Simulation summary

Q: What does r2SCAN give for Zr2S in P63/mmc, No. 194 (uniaxial strain ∥ [0001]: -1.5%)?
A: The computed E_gap is 0.00 eV.

Task: estimate the r2SCAN result for InZrF5 in Imm2 (remark: without LO-TO splitting).
Answer: highest optical phonon frequency at Γ 583 cm^-1

Q: What does WC give for TiNi2 in Fd-3m, No. 227?
A: The min. optical phonon freq. at Γ (imag. as negative) is 50.38 cm^-1.

Task: estimate the PET-OMat-S (machine-learned potential) result for rock-salt SrO.
Answer: volume per atom 17.6 A^3/atom
Measurements on it find a volume of 17.01 Å³/atom (diffraction).

Task: estimate the r2SCAN result for Ca3ZnSn2 in P4/mmm.
Answer: D(E) averaged from about 0.2 eV below to about 0.2 eV above E_F 0.381 states/eV per atom, unscreened plasma energy averaged over polarisation directions 5.083 eV, in-plane Drude plasma frequency 6.017 eV, Drude plasma energy ħω_p along the c axis 2.257 eV, mean ρ_0 × λ over crystal directions 17.35 10⁻¹⁶ Ω m² and (ρλ)_ab 12.80 10⁻¹⁶ Ω m²

Q: What does HSE06 give for Zr2PdSi2 in P4/mbm, No. 127?
A: The computed E_gap is 0.00 eV.

Q: What does PET-OMAD-S (machine-learned potential) give for Hg4SnPb3S4 in P3m1, No. 156?
A: The volume per atom is 25.8 A^3/atom.

Q: What does r2SCAN give for Ga2Al2PSb3 in R3m, No. 160 (remark: without LO-TO splitting)?
A: The highest optical phonon frequency at Γ is 423 cm^-1.

Task: estimate the PET-OMat-S (machine-learned potential) result for Ti2InC MAX phase (uniaxial ε_[0001] = -2.25%, ε_⊥ = 0) (remark: without LO-TO splitting).
Answer: highest optical phonon frequency at Γ 639 cm^-1

Task: estimate the TASK result for CoNi3Ga4Ge4 in I-42m (-2.4% uniaxial strain along [110]).
Answer: D(E) averaged from about 0.4 eV below to about 0.4 eV above E_F 0.428 states/eV per atom

Task: estimate the WC result for AuBiO4 in I-4, No. 82 (remark: doubtful: it includes the strain energy of another functional's geometry).
Answer: enthalpy of formation -0.28 eV/atom

Q: What does HSE06 give for LiK2BiCl6 in R3, No. 146 (in the unit cell of LiAg2BiCl6)?
A: The computed minimum direct energy gap is 5.040 eV.

Q: What does LDA give for Sc2Mn2Ni3Ru in Fmmm?
A: The net magnetization is 1.04 Bohr magnetons per atom.

Task: estimate the SevenNet-0 (machine-learned potential) result for In6P4SbAs in Cm, No. 8 (biaxially strained by -1.5% in the (010) plane) (remark: without LO-TO splitting).
Answer: highest optical phonon frequency at Γ 312 cm^-1

Q: What does r2SCAN give for Au5Sn in C2/m, No. 12 (remark: without LO-TO splitting)?
A: The highest optical phonon frequency at Γ is 129 cm^-1.

Task: estimate the PBEsol result for GdFe2Si2 in I4/mmm, No. 139.
Answer: D(E) averaged from about 0.2 eV below to about 0.2 eV above E_F 0.929 states/eV per atom, degree of spin polarisation around E_F 2.72 % and maximum local spin moment 6.971 μB

Task: estimate the vdW-DF-cx result for NbRuMo4 in Cmm2, No. 35.
Answer: net magnetization 0.06 Bohr magnetons per atom

Q: What does r2SCAN-L give for ReB2-type RuB2 in P63/mmc, No. 194 (uniaxial strain ∥ [0001]: +2%) (remark: doubtful)?
A: The strain energy E_s is 7.639 meV atom⁻¹.

Q: What does GW (G0W0@HSE06) give for SrLa2Te2F4 in I4/mmm, No. 139?
A: The computed E_gap is 2.04 eV.

Task: estimate the r2SCAN result for Os3As2 in P-3m1, No. 164 (shear strain of +3% between the [0001] and [11-20] directions) (remark: without LO-TO splitting).
Answer: highest optical phonon frequency at Γ 283 cm^-1

Q: What does r2SCAN+SOC give for Nb4W3Al in Pmmm, No. 47?
A: The D(E) averaged from about 0.2 eV below to about 0.2 eV above E_F is 0.509 states/eV per atom.

Q: What does r2SCAN give for AuPO4 in C2/c, No. 15?
A: The incompressibility is 33 GPa.

Q: What does rVV10 give for Bi3AlSe6 in R3m, No. 160?
A: The enthalpy of formation is -0.43 eV/atom.

Q: What does r2SCAN+rVV10 give for BaSrGe4As4 in P2/m, No. 10 (remark: without LO-TO splitting)?
A: The highest optical phonon frequency at Γ is 220 cm^-1.

Q: What does r2SCAN+rVV10 give for LiTl4F5 in I4/m, No. 87?
A: The hole effective mass m_h* harmonically averaged over directions is 1.100 m_e.

Task: estimate the HISS result for HfAuCuAl in F-43m.
Answer: computed E_gap 0.00 eV

Q: What does SevenNet-0+D3(BJ) (machine-learned potential) give for Ti3SO5 in P31m, No. 157?
A: The enthalpy of formation is -2.66 eV/atom.

Q: What does PBEsol give for K2RbSc3Te6 in Cm, No. 8?
A: The incompressibility is 33 GPa.

Q: What does HSE06 give for HfNbRuZn in I4/mmm, No. 139 (shear strain of +3.38% between the [001] and [110] directions)?
A: The D(E) averaged from about 0.2 eV below to about 0.2 eV above E_F is 0.460 states/eV per atom, the strain energy E_s is 3.894 meV atom⁻¹ and the tangential stress is 2.258 GPa.

Task: estimate the PET-OMat-S (machine-learned potential) result for TiMoRu3Ir3 in P4mm.
Answer: enthalpy of formation -0.32 eV/atom

Task: estimate the r2SCAN+D3(BJ) result for HfSe3 in P21/m, No. 11 (biaxially strained by -0.5% in the (001) plane).
Answer: a-axis lattice constant 5.371 Å, b 3.706 Å, lattice constant c 9.480 Å, D_calc 7.374 g/cc, average distance from each atom to its closest neighbor 2.530 Å and shortest Hf–neighbor distance in the first coordination shell 2.705 Å
In experiments on HfSe3 (P21/m), a = 5.379 Å (295 K, powder X-ray diffraction, on the paper's own axes).

Q: What does CAM-B3LYP+SOC give for Cd2GeSe4 in I-42m, No. 121 (biaxially strained by +1.6% in the (001) plane)?
A: The computed minimum direct energy gap is 4.594 eV.